DFT results

- RuFeS4 [P2/m]: GW (G0W0 from PBEsol) calculated band gap 0.64 eV
- 4H-silicon carbide [P63mc], strained +3.6% in shear between [11-20] and [1-100]: HSE06@PBE calculated band gap 2.87 eV [experiment: unstrained SiC (4H polytype, P63mc): band gap = 3.26 eV]
- WSSe [P2/m], keeping the CrSSe lattice: vdW-DF-C09 calculated band gap 0.00 eV [experiment: WSSe (P3m1): optical gap = 1.84 eV (film, 1 layer, photoluminescence band centre)]
- Ti3NiSi4 [Pmm2]: r²SCAN calculated band gap 0.00 eV
- Pd5CoSn2 [Pmm2], at a pressure of 2.5 GPa: PBE calculated band gap 0.00 eV
- NaInI2O6 [Pc], +1.5% biaxial (001) strain at constant perpendicular cell length: HSE06@PBE calculated band gap 1.71 eV
- V2CN [P4/mmm], -2.4% biaxial (110) strain at constant perpendicular cell length: PBE+D2 calculated band gap 0.00 eV
- Sn2TeSe [Pmc21]: r²SCAN+rVV10 calculated band gap 0.61 eV
- tetragonal barium titanate: HSE06 calculated band gap 3.21 eV [experiment: band gap = 3.4 eV (bulk)]
- NbMo3N4 [P-3m1]: r²SCAN+rVV10 calculated band gap 0.00 eV
- TiV2NbO8 [Pmmm], -1.6% uniaxial strain along [100]: LDA calculated band gap 0.00 eV
- barium dititanate [C2], ε_biax = -2.4% in the (100) plane: r²SCAN calculated band gap 2.40 eV [experiment: BaTi2O5 (C2): optical gap = 3.4 eV (roughly, at an unstated temperature, from the optical absorption edge, on a single crystal)]